{"formula": "antifluorite Mg2Sn", "sg": "Fm-3m", "xc": "r2SCAN", "shear modulus [GPa]": 36, "Young modulus [GPa]": 87, "measured": "shear modulus 34.2 GPa (single crystal, isotropic average of measured single-crystal elastic constants)"}
{"formula": "LaYB4C4", "sg": "P4/m", "xc": "r2SCAN", "shear modulus [GPa]": 120, "Young modulus [GPa]": 294}
{"formula": "Li4Mo3O11", "sg": "C2", "xc": "r2SCAN", "shear modulus [GPa]": 8.5, "Young modulus [GPa]": 22}
{"formula": "Os5Cu3", "sg": "P-6m2", "xc": "r2SCAN", "shear modulus [GPa]": 137, "Young modulus [GPa]": 354}
{"formula": "ScNiP", "sg": "Pnma", "xc": "r2SCAN", "shear modulus [GPa]": 97, "Young modulus [GPa]": 242}
{"formula": "W2Co2SiP", "sg": "Cmcm", "xc": "r2SCAN", "shear modulus [GPa]": 155, "Young modulus [GPa]": 397}
{"formula": "alpha-MoSi2", "xc": "r2SCAN", "shear modulus [GPa]": 196.3, "Young modulus [GPa]": 454, "measured": "shear modulus 162.9 GPa (tetragonal, 298 K, about 95% dense, 5.966 g/cc), Young's modulus 407 GPa (ceramic, sintered)"}
{"formula": "FeCo2As", "sg": "Fm-3m", "xc": "r2SCAN", "shear modulus [GPa]": 59.9, "Young modulus [GPa]": 160}
{"formula": "SrZrTiO5", "sg": "Pmn2_1", "xc": "r2SCAN", "shear modulus [GPa]": 59, "Young modulus [GPa]": 154}
{"formula": "LiBrF6", "sg": "Fm-3m", "xc": "r2SCAN", "shear modulus [GPa]": 16, "Young modulus [GPa]": 41}
{"formula": "La2AgHg3", "sg": "P6/mmm", "xc": "r2SCAN", "shear modulus [GPa]": 23, "Young modulus [GPa]": 62}
{"formula": "EuAlSi", "sg": "P-6m2", "xc": "r2SCAN", "shear modulus [GPa]": 50, "Young modulus [GPa]": 118}